DFT results

When ZrNiGa (P6̄2m, hexagonal) is calculated with r2SCAN+rVV10, the spin polarization of the current (negative for minority spin) is 0.0 %, the Fermi velocity (RMS average) is 4.17 10⁵ m/s, the smallest principal plasma frequency is 0.90 eV, the ρ0λ is 25.0 10⁻¹⁶ Ω m², the ρλ along the best axis is 9.0 10⁻¹⁶ Ω m² and the highest ρλ among the transport axes is 225.4 10⁻¹⁶ Ω m².

We ran DFT-r2SCAN on CsCON (R-3c) and found that its volume per atom is 19 Å3/atom.

When LiSrBiSe₃ (Imm2, orthorhombic) is calculated with r2SCAN+rVV10, the ΔHf is -1.3 eV/atom.

We ran DFT-r2SCAN on CaYPd₄Au₂ (P4/mmm, tetragonal) and found that its volume per atom is 18 Å3/atom.

We ran r2SCAN+rVV10 on LiAgBr2 (Pmc21) and found that its volume per atom is 27 Å3/atom.

We ran DFT-PBEsol on Hf₂SiAsTe₂ (P4̄m2, tetragonal) and found that its bulk resistivity at room temperature is 16 micro-ohm cm.

When NaInNb₂Te₄ (P3̄m1, trigonal) is calculated with r2SCAN+rVV10, the ΔHf is -0.6 eV/atom.

When ilmenite-type LN is calculated with DFT-r2SCAN, the ω_max(Γ) without LO-TO splitting is 789 cm^-1, the dominant Raman peak position (120–400 cm⁻¹ window) is 270 cm^-1, the absolute Raman efficiency of the dominant line in the 120–400 cm⁻¹ window is 133.1 10⁻⁹ per cm and steradian, the Raman efficiency summed over all non-longitudinal modes between 120 and 400 cm⁻¹ is 390.4 10⁻⁹ per cm and steradian and the area of the most intense Raman band in the 120–400 cm⁻¹ range as a percentage of the full-spectrum area is 11 %. In the lab, LiNbO3 (R-3) shows a highest zone-centre phonon of 738 cm⁻¹ (powder, Raman scattering).

When CuAlSi2As4 (I-42m) is calculated with DFT-HSE06, the calculated bandgap is 0.7 eV.

We ran DFT-r2SCAN on In5Sn3 (Cmcm) and found that its ΔHf is 0.0 eV/atom.

When YNi2SiP (I4mm) is calculated with DFT-r2SCAN, the minimum anti-site pair energy is 2.38 eV.

We ran DFT-r2SCAN on Ba3Cu (P-6m2) and found that its calculated bandgap is 0.0 eV.

We ran r2SCAN, averaged at 300 K on BaMnAsF (P4/nmm, tetragonal) and found that its average hole effective mass is 0.72 m0.

When TiMoH₄ (P4/mmm, tetragonal) is calculated with DFT-r2SCAN (remark: the magnetic order is undecided), the largest local moment is 0.05 μB, the magnetization is 0.03 T, the spin polarization ratio at the Fermi energy (absolute value) is 1 % and the min(E_non-FM) − EFM is 0.0 meV per magnetic atom.

When LaIr₂Ge₂ (P4/nmm, tetragonal) is calculated with DFT-r2SCAN, the mass density is 11.87 g/cm^3, the energy above the convex hull of competing phases is -62 meV per atom, the cohesive energy per atom is 6.06 eV/atom and the N(EF) is 0.52 per eV per atom.

We ran DFT-r2SCAN on ThMn₃Al₂ (Cmmm, orthorhombic) and found that its calculated bandgap is 0.0 eV.